Computed values

PBE predicts that the titanium cobalt nickel silicide Ti$_3$Co$_2$NiSi$_3$ (Amm2) has a density of states within about 0.2 eV of the Fermi level of 0.781 states/eV per atom, a shear modulus (Hill average) of 101.9 GPa and a Young's modulus (Hill average) of 257.6 GPa. MACE-MPA-0 (machine-learned potential) predicts that the (11-20) surface plane of intermetallic MoIr (P-6m2) (9.6 Å film) has a surface energy of 3.02 J/m2. PBEsol predicts that the (110) surface plane of intermetallic IrNi$_2$Au (Pmmm) (8.7 Å film) has a net magnetic moment of 0.33 μB/atom. In experiments on CdS (P63mc), the electron affinity is 4.5 eV. PBEsol gives the (11-20) surface plane of cadmium sulfide CdS (P6$_3$/mmc) (11.5 Å film) an electron affinity of 5.03 eV. r2SCAN+D3(BJ)-ATM+SOC predicts that a neutral tantalum vacancy in TaMoS$_3$Te (P3m1) (24-atom cell) has a density of states within about 0.4 eV of the Fermi level of 0.372 states/eV per atom. PBEsol gives the (10-10) surface plane of lutetium fluoride LuF$_3$ (P-3m1) (9.9 Å film) an ionization energy of 9.02 eV. PBE gives GaAl2N2As (P21) a bulk modulus of 129 GPa. PBE gives the scandium aluminum indium nitride Sc$_2$AlInN$_4$ (Cm) a static dielectric constant of 47.7. PET-OMAD-S (machine-learned potential) predicts that the (11-20) surface plane of titanium gallium arsenide Ti$_2$GaAs$_3$ (P-6m2) (5.4 Å film) has a surface energy of 1.05 J/m2. PBE gives ScAg2 (I4/mmm) a volume of 19.0 Å³/atom. HSE06@PBE gives a sheet of Al$_4$Te$_2$SeS (remark: doubtful) an electron affinity of 3.47 eV. PBEsol predicts that an aluminum-on-silicon substitution (3-fold site) in nickel silicide Ni$_7$Si$_4$ (P-6m2) (25% Al) (remark: doubtful: the average over energy may be far from the value at the Fermi level itself, and can even change the other way) has a density of states within about 0.4 eV of the Fermi level of 0.529 states/eV per atom. PBE gives the (010) surface plane of Zn$_6$SSe$_5$ (Cm) (12.1 Å film) an ionization energy of 5.75 eV. PBEsol gives a neutral Sb vacancy (site 3 of 6) in In2Al2AsSb3 (Pm) (32-atom cell) a calculated gap between filled and empty levels of 0.000 eV. PBEsol gives a (010) film of cadmium mercury zinc telluride CdHgZnTe$_3$ (about 9 Å thick ({100} on the underlying tetragonal axes), with S for the outermost Te) an electron affinity of 4.88 eV. Experiment gives FePt (P4/mmm) a volume of 13.80 Å³/atom (diffraction). PET-OMat-S (machine-learned potential) gives L10 FePt (P4/mmm) a volume of 13.0 Å³/atom.